Computed values

At the r2SCAN+rVV10 level, the (100) surface plane of PdP4F12 (I-43m) shows a surface energy of 0.12 J/m2.

According to r2SCAN, a neutral N vacancy in Ca3Ni4Si4N3 (I4/mmm) has a change of the net moment by a vacancy of 0.00 μB.

According to r2SCAN+U, NiSiO3 (nickel metasilicate) (C2/c) has a volume of 10.7 Å³/atom.

At the RPBE level, the (110) surface plane of Mn3FeCo4 (P4/mmm) (slab: large) shows an adsorption energy of C by RPBE of 1.13 eV, an adsorption energy of O by RPBE of -0.89 eV and an adsorption energy of C less that of O by RPBE of 2.03 eV.

At the r2SCAN level, FeSi26C27 (F-43m) shows an energy of formation of -0.23 eV/atom.

According to G0W0 with spin-orbit coupling, NbO(AsO4) (P4/n) has a computed band gap of 5.48 eV.

At the r2SCAN+U level, orthorhombic molybdic anhydride shows a density of 4.61 g/cm³ and an energy above competing phases of 29 meV/atom. Measurements on it find a density of 4.72 g/cm³ (molybdite, calculated from X-ray cell).

At the PBEsol level, SrUO4 (Pbcm) shows a density of 7.35 g/cm³ and an energy above competing phases of 40 meV/atom.

At the a fit to the RPA's screening (on r2SCAN's bands) level, tetragonal AISe shows an inverse range of the screening of 1.17 Å⁻¹.

According to r2SCAN, the (001) surface plane of Hf2Te (C2/m) (remark: on (001), with the saddle 0.32 eV below the gas) has a barrier to splitting gaseous H2O in r2SCAN of 0.00 eV.

At the r2SCAN+rVV10 level, Sr2CuZn2 (Cmcm) shows a net moment of 0.00 μB/atom.

According to r2SCAN+rVV10, the (100) surface of CsTaSBr4 (C2) has a semilocal electron affinity of 4.64 eV and a semilocal ionisation energy of 6.96 eV.

According to r2SCAN, AuAsO4 (C2/c) has an energy of formation of -0.81 eV/atom.

At the r2SCAN level, ZrPt4Ga6 (P-6m2) shows a bulk modulus of 159 GPa.

According to r2SCAN, B6As (R-3m) has an energy of the cheapest swap of two unlike atoms of 3.03 eV.

According to HSE06, SrY2Se4 (Pnma) has a computed least direct gap of 2.26 eV, a computed band gap with spin-orbit coupling of 2.18 eV, a density of 4.96 g/cm³ and an energy above competing phases of -20 meV/atom. Experimentally, SrY2Se4 (Pnma) has a density of 5 g/cm³ (CaFe2O4 type, X-ray density).

At the r2SCAN level, MgNi3P2 (C2/m) shows a net moment of 0.00 μB/atom.

At the r2SCAN+U level, Y2Mo4O15 (P21/c) shows a volume of 15.9 Å³/atom. When it is measured, the volume is 15.79 Å³/atom (293 K, diffraction).

According to r2SCANh, Li5YS4 (P2/m) has an energy of formation of -1.77 eV/atom.

At the r2SCAN+rVV10 level, ilmenite-type sodium metaniobate (R-3) shows a net moment of 0.00 μB/atom.

According to the study of a defect (r2SCAN+rVV10, against HSE06's band edges), an interstitial hydrogen atom in kesterite Cu2BeSnSe4 has a defect's formation energy in mid-gap, under the growth that favours it of 1.71 eV.

According to r2SCAN, BaAg4 (C2/m) has a density of 7.55 g/cm³, an energy above competing phases of 34 meV/atom and a states at Fermi level of 0.23 per eV per atom.

According to r2SCAN, the (10-10) surface plane of TiNbN2 (P63/mmc) has a surface energy of 2.05 J/m2.

At the the study of a defect (r2SCAN, against HSE06's band edges) level, an interstitial cobalt atom in Sr3MoO6 (R-3) shows a defect's formation energy in mid-gap, under the growth that favours it of -0.13 eV and an interstitial's formation energy in mid-gap, from its element of -0.13 eV.